{"formula": "tetragonal CuSnO2", "sg": "P4mm, No. 99", "xc": "rVV10", "remark": "without LO-TO splitting", "ω_max(Γ) [1/cm]": 509}
{"formula": "cubic BN (boron nitride)", "sg": "F-43m, No. 216", "case": "(001) in-plane biaxial strain of -1%", "experimental value": "unstrained BN (zinc blende (cubic), F-43m): highest zone-centre phonon = 1056 cm⁻¹ (Raman scattering)", "xc": "PBE+D4", "remark": "without LO-TO splitting", "ω_max(Γ) [1/cm]": 1069}
{"formula": "rhombohedral TaWMo3Cu", "sg": "R3m, No. 160", "xc": "MACE-MPA-0 (machine-learned potential)", "remark": "without LO-TO splitting", "ω_max(Γ) [1/cm]": 294}
{"formula": "BiInS3", "case": "sheet, on the lattice of BiInSe3", "xc": "GGA-PBEsol", "remark": "without LO-TO splitting", "ω_max(Γ) [1/cm]": 253}
{"formula": "cubic IrSn2", "sg": "Fm-3m, No. 225", "case": "under an applied pressure of 1 GPa", "xc": "GGA-PBEsol", "remark": "without LO-TO splitting", "ω_max(Γ) [1/cm]": 155}
{"formula": "rhombohedral MgCdSSe", "sg": "R3m, No. 160", "case": "+1.2% axial strain in the [0001] direction", "xc": "GGA-PBEsol", "remark": "without LO-TO splitting", "ω_max(Γ) [1/cm]": 333}
{"formula": "NbMoN2", "sg": "R-3m", "xc": "PET-OMat-S (machine-learned potential)", "remark": "without LO-TO splitting", "ω_max(Γ) [1/cm]": 518}
{"formula": "monoclinic Mg3Cd4HgTe8", "sg": "Pm, No. 6", "xc": "MACE-MPA-0 (machine-learned potential)", "remark": "without LO-TO splitting", "ω_max(Γ) [1/cm]": 235}
{"formula": "germanium-I", "experimental value": "highest zone-centre phonon = 300.5 cm⁻¹ (diamond cubic, 300 K, micro-Raman spectroscopy)", "xc": "GFN1-xTB (tight binding)", "remark": "without LO-TO splitting", "ω_max(Γ) [1/cm]": 227}
{"formula": "Li2CdSnS4", "sg": "Pmn21", "case": "+3.6% biaxial strain in the (001) plane, other dimensions held", "xc": "GGA-PBEsol", "remark": "without LO-TO splitting", "ω_max(Γ) [1/cm]": 359}
{"formula": "cubic CaF2 (calcium difluoride)", "sg": "Fm-3m, No. 225", "case": "+1% axial strain in the [001] direction", "experimental value": "unstrained CaF2 (fluorite, Fm-3m): highest zone-centre phonon = 320 cm⁻¹ (Raman spectroscopy)", "xc": "GGA-PBEsol", "remark": "without LO-TO splitting", "ω_max(Γ) [1/cm]": 321}
{"formula": "tetragonal Bi2O2Se (bismuth oxyselenide)", "sg": "I4/mmm, No. 139", "case": "+3% axial strain in the [001] direction", "xc": "MACE-MPA-0+D3(BJ) (machine-learned potential)", "remark": "without LO-TO splitting", "ω_max(Γ) [1/cm]": 436}